Pb5Sn2S5Se2 (R3m, No. 160) (+3% biaxial strain in the (10-10) plane) was studied in DFT-PBE, where its lattice constant c equals 75.23 Å, its density equals 6.654 g/cm³, its mean distance to the nearest neighbour equals 2.895 Å, its shortest distance from S to its first shell of neighbours equals 2.872 Å, its longest distance from S to its first shell of neighbours equals 3.199 Å and its strain normal to the (10-10) plane equals -2.062 %. BaLaMn2O6 (P4/mmm, No. 123) (no spin) was studied in DFT-PBE, where its lattice constant a equals 3.938 Å, its lattice constant c equals 7.518 Å, its density equals 6.867 g/cm³ and its mean distance to the nearest neighbour equals 2.080 Å. In the lab, unstrained ZnS (F-43m) shows a highest zone-centre phonon of 277 cm⁻¹ (Raman scattering at room temperature). wurtzite ZnS (P63mc) (+1% biaxial strain in the (0001) plane) was studied in PET-MAD-S 1.6 (machine-learned potential) (remark: without LO-TO splitting), where its top optical phonon equals 332 cm-1. When NaS (P63/mmc) is measured, the formation enthalpy is -398 kJ/mol for Na2S2 (powder, 298.15 K, experimental value quoted from the National Bureau of Standards tables). β-disodium disulfide was studied in DFT-r2SCAN (remark: doubtful: it includes the strain energy of another functional's geometry), where its energy of formation equals -1.02 eV/atom. Within DFT-PBEsol, HfSiC2 (P63mc) (-0.8% biaxial strain in the (0001) plane) (remark: doubtful) is found to have a static permittivity of 19.7. Within DFT-r2SCAN, an ultrathin sheet of Ti2SSe3 (on the lattice of Sn2SSe3) is found to have a hole mass (harmonic mean over directions) of 0.269 m_e. Within DFT-PBE, Sr2HfPbO6 (I4/m) (on the lattice of Sr2HfSnO6) is found to have a mean electron mass of 0.41 m_e. TiWSi4 (Amm2, No. 38) was studied in MACE-MPA-0 (machine-learned potential) (remark: doubtful: it relaxed to a cell whose proportions differ from the given one's by over 8%; without LO-TO splitting), where its top optical phonon equals 413 cm-1.